{"compound": "D022 VPt3", "method": "revTPSS", "formation energy [eV atom⁻¹]": -0.47, "lab value": "formation enthalpy -110 kJ/mol (direct synthesis calorimetry at 1473 K)"}
{"compound": "goslarite (ZnSO4·7H2O)", "method": "BEEF-vdW", "volume [Å³/atom]": 9.5}
{"compound": "half-Heusler TiCoSb", "space_group": "F-43m", "method": "vdW-DF-cx", "computed Eg^dir [eV]": 1.79}
{"compound": "Zn3As2", "space_group": "P4_2/nmc", "method": "r2SCAN0", "computed Eg^dir [eV]": 1.48, "lab value": "Zn3As2 (I41/acd): band gap 1.0 eV"}
{"compound": "CsCl-type ScCu", "method": "PBE0", "a-axis lattice constant [angstrom]": 3.263, "lab value": "a = 3.257 Å (experimental lattice constant quoted from earlier work)"}
{"compound": "rock salt YbS", "method": "optB86b-vdW", "elastic stiffness coefficient c33 [GPa]": 187, "elastic stiffness coefficient c44 [GPa]": 39.1, "elastic stiffness coefficient c66 [GPa]": 39.1}
{"compound": "tetragonal LaOCl", "space_group": "P4/nmm", "method": "B3LYP", "a-axis lattice constant [angstrom]": 4.165, "c lattice constant [angstrom]": 7.060, "lab value": "a = 4.119, c = 6.883 Å"}
{"compound": "zircon-type DyVO4", "method": "r2SCAN", "remark": "4f levels left out", "computed Eg^dir [eV]": 3.33, "lab value": "band gap 3.65 eV (powder, diffuse reflectance)"}